First-principles data

Task: estimate the r²SCAN+rVV10 result for U2AlC2 (No. 139).
Answer: largest atomic magnetic moment 1.39 Bohr magnetons, magnetization 0.00 T, abs(P(EF)) 0.00 % and energy gain of the FM state over the most stable alternative spin configuration -29 meV per magnetic atom

Task: estimate the r2SCAN result for Ta4Mo3Rh (No. 47).
Answer: cell volume per atom 16 A^3/atom

Q: What does HSE06 give for NaC5H2O5N3·2H2O (No. 11)?
A: The calculated Eg (direct) is 3.47 eV, the ρ_calc is 1.60 g/cc and the energy relative to competing phases is 460 meV/atom.

Q: What does r2SCAN give for Zn3SeS2 (Cc)?
A: The zero-frequency permittivity ε(0) used in polaron modelling is 8.9 and the average energy of the polar LO modes is 38 meV.

Task: estimate the r2SCAN result for Fe13Ag3 (No. 123).
Answer: ρ_calc 8.42 g/cc, energy relative to competing phases 255 meV/atom, cohesive energy 4.07 eV per atom and DOS at the Fermi level 0.86 per eV per atom

Task: estimate the HSE06 result for perovskite holmium scandate (remark: 4f levels left out).
Answer: calculated Eg (direct) 6.40 eV
As measured, HoScO3 (Pnma) has an optical gap of 5.95 eV (extrapolated as a direct gap, at an unstated temperature, by spectroscopic ellipsometry, on a film).

Q: What does r2SCAN give for PtAg6 (No. 166)?
A: The cell volume per atom is 17 A^3/atom.

Q: What does HSE06 give for CuC6O2NH4 (No. 14)?
A: The calculated band gap is 2.5 eV.

Q: What does r2SCAN give for La17LuSc6O36 (-111) (No. 1) (remark: may be polar)?
A: The specific surface energy is 1.1 J/m².

Q: What does r2SCAN give for interstitial N in Pd2Si (P-62m)?
A: The relaxation volume Ω_rel of an interstitial nitrogen atom is 14.4 Å³ and the change in total magnetization of the cell upon insertion of one N atom is 0.00 Bohr magnetons.

Q: What does py-sc-fermi, on r²SCAN's energies with HSE06's band edges give for calcium metagermanate (No. 63) (put: donor, on: cation, density: 20, kelvin: 300, level: hse06-edges)?
A: The log₁₀(ne/cm⁻³) at room temperature is 7.8 and the EC − EF at room temperature is 0.66 eV.

Task: estimate the r2SCAN result for fergusonite lutetium niobate (010) (No. 15).
Answer: specific surface energy 0.8 J/m²

Task: estimate the QSGW result for rhombohedral germanium telluride.
Answer: calculated band gap 0.7 eV
In the lab, it shows a band gap of 0.6 eV (distorted rock salt).

Task: estimate the r2SCAN result for RuNbO4 (No. 12).
Answer: cell volume per atom 11 A^3/atom

Task: estimate the r2SCAN result for BaCaFeN2 (001) (No. 12).
Answer: specific surface energy 0.5 J/m²

Task: estimate the r2SCAN result for TiV4W (C2/m).
Answer: bulk modulus B 155 GPa

Q: What does r2SCAN give for BaGe2O5 (Cmce)?
A: The calculated band gap is 2.8 eV.

Task: estimate the r2SCAN result for Mn2In2O7 (No. 227).
Answer: largest atomic magnetic moment 2.55 Bohr magnetons, magnetization 0.61 T and energy gain of the FM state over the most stable alternative spin configuration 9 meV per magnetic atom

Q: What does r²SCAN+rVV10 give for TeSe2 (No. 5)?
A: The bulk modulus B is 22 GPa.

Q: What does r2SCAN give for Ca2Zn6Si3 (No. 189)?
A: The bulk modulus B is 73 GPa.

Q: What does r2SCAN give for K2CuNbSe4 (No. 70)?
A: The cell volume per atom is 29 A^3/atom.

Q: What does r2SCAN give for Sc7Ir2Te2 (Imm2)?
A: The shear elastic modulus is 35 GPa and the Young modulus is 93 GPa.

Q: What does r²SCAN+rVV10 give for La2Bi (No. 139)?
A: The surface energy for the energetically favored orientation and termination is 0.77 J/m² and the electron work function for the energetically most favorable surface orientation and termination is 2.44 eV.

Task: estimate the r2SCAN result for monoclinic gadolinium molybdate.
Answer: OH adsorption free energy 2.39 eV, OER overpotential 1.20 V, ΔG_O* − ΔG_OH* 2.43 eV and absolute deviation of ΔG_O − ΔG_OH from 1.6 eV 0.83 eV

Q: What does r2SCAN give for AcSi2 (No. 141)?
A: The ρ_calc is 6.55 g/cc, the energy relative to competing phases is -36 meV/atom, the cohesive energy is 4.90 eV per atom and the DOS at the Fermi level is 0.38 per eV per atom.

Task: estimate the HSE06 result for B-type yttrium oxide.
Answer: magnetic moment 0.0 μB/atom

Q: What does r²SCAN+rVV10 give for CdBe4Te5 (120) (No. 82)?
A: The E_vac − E_VBM is 5.5 eV.

Q: What does r2SCAN give for lanthanum monogermanide (210) (No. 62)?
A: The WF is 3.2 eV.

Q: What does HSE06 give for Ba2LaRuO6 (No. 12)?
A: The calculated Eg (direct) is 2.55 eV and the calculated fundamental gap including spin–orbit effects is 2.41 eV.

Q: What does r2SCAN give for a (100) slab of Ho2VO4(PO4) (No. 119) (remark: 4f levels left out)?
A: The χ (semilocal DFT) is 4.50 eV and the ionisation energy I at the semilocal level is 7.94 eV.

Q: What does PBEsol give for Ni7PdSi8 (P-1)?
A: The bulk modulus B is 183 GPa.

Task: estimate the derived from a search for surface states (r²SCAN+rVV10) result for BaErCuS3 (No. 63) (remark: 4f levels left out).
Answer: semi-local surface gap normalised to the bulk value, Eg,surf/Eg,bulk 100 %